Computed values

CaZn$_{5}$ intermetallic (space group P6/mmm, no. 191) by DFT-PBEsol → cell parameter a 5.293 Å, lattice constant c 4.145 Å, density ρ 6.058 g/cc, average distance from each atom to its closest neighbor 2.655 Å; vs lab value: a = 5.416, c = 4.191 Å (CaZn5 type)
rutile GeO$_{2}$, +4.5% shear strain between [110] and [001] by HSEsol → theoretical lowest direct band-gap energy E$_{dir}$ 3.029 eV; vs lab value: unstrained GeO2 (rutile, P42/mnm): band gap 4.68 eV
TaSiC$_{2}$ (space group Pm, no. 6) by PBE+SOC → D(E) averaged from about 0.4 eV below to about 0.4 eV above E$_{F}$ 0.278 states/eV per atom
TiNbRu2 (space group P4/mmm) by MACE-MPA-0 (machine-learned potential) → lowest optical-branch frequency at the BZ center (negative for an imaginary mode) 106.7 cm-1
ordered Al$_{0.5}$Ga$_{0.5}$N (space group R3m, no. 160) by PET-OMat-S (machine-learned potential) → VRH shear modulus G 114.9 GPa, isotropic Young's modulus in the Voigt–Reuss–Hill (VRH) scheme 284.1 GPa, single-crystal elastic constant C11 365.3 GPa, single-crystal elastic constant C12 103.0 GPa, single-crystal elastic constant C13 71.83 GPa, single-crystal elastic constant C33 394.9 GPa
scandium gallium nitride Sc$_{5}$GaN$_{6}$ (space group C2/m, no. 12) by MACE-MPA-0 (machine-learned potential) (remark: without LO-TO splitting) → ω$_{max}$(Γ) 629 cm-1
gallium antimonide GaSb, nanosheet by DFT-HSE06 (remark: doubtful: this k-mesh is coarse for a metal) → WF 5.30 eV
Be$_{2}$CrCo intermetallic (space group Fm$\bar{3}$m, no. 225) by MACE-MPA-0 (machine-learned potential) → polycrystalline longitudinal sound velocity 7.230 km s⁻¹, transverse wave speed c$_{T}$ in a polycrystalline solid 4.085 km s⁻¹, Debye temperature Θ$_{D}$ from the average sound velocity 639.8 K
La$_{3}$Ge$_{2}$N$_{3}$O$_{4}$ (space group Immm, no. 71) by HSE03 → theoretical electronic band gap 1.15 eV
vanadium iron boride VFeB$_{8}$ (space group P2/m, no. 10) by MACE-MPA-0 (machine-learned potential) (remark: without LO-TO splitting) → ω$_{max}$(Γ) 885 cm-1
ordered Hf$_{0.5}$Ti$_{0.5}$Si (space group P2$_{1}$/m, no. 11), -2.4% uniaxial strain along [100] by DFT-PBE → D(E) averaged from about 0.2 eV below to about 0.2 eV above E$_{F}$ 0.271 states/eV per atom, strain energy E$_{s}$ 8.213 meV per atom, stress along the uniaxial loading direction (positive for tension) -6.779 GPa
Sb2SSeTe (space group R3m, No. 160), -2.25% (0001) biaxial strain by PBE+D3(BJ) → cell parameter a 3.967 Å, lattice constant c 28.91 Å, density ρ 6.098 g/cc, average distance from each atom to its closest neighbor 2.850 Å, minimum first-shell coordination distance d$_{min}$ of Te 2.934 Å, maximum distance from Te to its first-shell neighbors 2.934 Å
tetragonal PbVO$_{3}$, +1.5% biaxial strain in the (001) plane by DFT-PBEsol (remark: doubtful: the gap is so narrow that the bands may be inverted) → directionally averaged hole effective mass (harmonic mean) 4.157 m₀
ordered Cd$_{0.5}$Zn$_{0.5}$Se (space group R3m, no. 160) by HSE06@PBE → theoretical electronic band gap 1.59 eV; vs lab value: Cd0.5Zn0.5Se (alloy, F-43m): band gap 2.1 eV (experimental value quoted from Adachi's 2009 compilation)
V$_{3}$S$_{4}$Se$_{2}$ (space group P$\bar{3}$m1, no. 164) by PBE+D3(BJ) → average volume per atom 17.0 Å^3/atom
Ca2H3AsO6 (space group P-62m) by DFT-PBEsol (remark: doubtful: the cell is unstable against strain in DFT) → single-crystal elastic constant C11 82.76 GPa, single-crystal elastic constant C12 107.2 GPa, single-crystal elastic constant C13 30.72 GPa, single-crystal elastic constant C33 107.9 GPa, VRH shear modulus G 13.69 GPa, isotropic Young's modulus in the Voigt–Reuss–Hill (VRH) scheme 38.37 GPa